DFT results

formula  space group  case  theory  remark  heat of formation [eV per atom]  experimental value
monoclinic Co1 Ni1 Se4  P2/m  -  DFT-PBEsol  -  -0.34  -
rhombohedral In1 O3 Sc1  R3c  -  MACE-MPA-0 (machine-learned potential)  -  -2.68  -
Al5PAs3Sb  R3m  -  LAK  doubtful: it includes the strain energy of another functional's geometry  -0.50  -
YVS6  Pm  sheet, 1 layer  rev-vdW-DF2  -  -0.98  -
alpha-GeSe  Pnma  -  MACE-MPA-0 (machine-learned potential)  doubtful: it includes the strain energy of another functional's geometry  -0.23  formation enthalpy -50.3 kJ/mol (298.15 K, fluorine combustion calorimetry)
orthorhombic ordered W0.5Mo0.5Te2  Pmn2_1  -  SevenNet-0 (machine-learned potential)  doubtful: it includes the strain energy of another functional's geometry  -0.24  -
trigonal ordered Cs0.5Li1.5S  P-3m1  -  PET-OMat-S (machine-learned potential)  -  -1.04  -
orthorhombic Al6 Co2 Cu3 Rh1  Cmmm  -  WC  doubtful: it includes the strain energy of another functional's geometry  -0.47  -
Sb2Te3  R-3m  sheet, 1 layer  PBE+D3(BJ)  -  -0.04  -
AlTaO4  C2/c  -  RPBE  doubtful: it includes the strain energy of another functional's geometry  -2.64  -
Rh2SiGe  Pmc21  -  DFT (r2SCAN)  -  -0.68  -
monoclinic ordered Sc0.25In0.25Al0.5N  Pm  -  DFT (LDA)  doubtful: it includes the strain energy of another functional's geometry  -1.36  -
WMo3SeTe7  Pm  -  vdW-DF-cx  doubtful: it includes the strain energy of another functional's geometry  -0.17  -
ilmenite NaBiO3  R-3  -  MACE-MPA-0+D3(BJ) (machine-learned potential)  -  -1.40  -
orthorhombic As2 Ga3 N1  Imm2  -  PET-MAD-S 1.6 (machine-learned potential)  -  -0.32  -
AuGaTe2  R3m  -  DFT-PBE  -  -0.19  -
trigonal Mg1 O6 Zn5  P31m  -  DFT-PBEsol  -  -1.68  -
monoclinic Ge1 Si4 Sn1  Cm  -  DFT-PBEsol  -  0.16  -
zircon-type HfSiO4  -  -  DFT (r2SCAN)  -  -3.46  formation enthalpy -2050 kJ/mol (powder, 298 K, drop solution calorimetry)
orthorhombic ordered InP0.5As0.5  Pmn2_1  -  PET-OMat-S (machine-learned potential)  -  -0.23  -
rhombohedral MoS2  -  -  PET-OMat-S+D3(BJ) (machine-learned potential)  -  -1.01  MoS2 (molybdenite, P63/mmc): formation enthalpy -271.8 kJ/mol (298.15 K)
AlIn5Se6  -  sheet  DFT-PBE  -  -0.56  -
tetragonal Al5 Co1 Ni4  P4/mmm  -  DFT-PBEsol  -  -0.67  -
In3NAsSb  P3m1  -  SevenNet-0 (machine-learned potential)  -  0.15  -
monoclinic Ga2 Ge1 O7 Si1  Cm  -  DFT-PBEsol  -  -2.07  -
TaRhTe4  -  sheet  RPBE  doubtful: it includes the strain energy of another functional's geometry  -0.43  -
trigonal Cr1 N2 W1  P3m1  -  DFT (r2SCAN)  doubtful: it includes the strain energy of another functional's geometry  -0.39  -
CdI2-type PtSe2  -  -  PBE+D3(BJ)  -  -0.38  -
cubic ordered Ba0.5Sr0.5Zr0.5Ti0.5O3  F-43m  -  DFT (LDA)  doubtful: it includes the strain energy of another functional's geometry  -3.61  -
cubic Cu6 Pd1 Pt1  Fm-3m  -  DFT (r2SCAN)  -  -0.14  -
W2MoS6  Cm  -  PET-MAD-S 1.6+D3(BJ) (machine-learned potential)  -  -1.03  -
monoclinic Mo1 Re1 S2 Te2  Cm  -  PBE+D3(BJ)  -  -0.40  -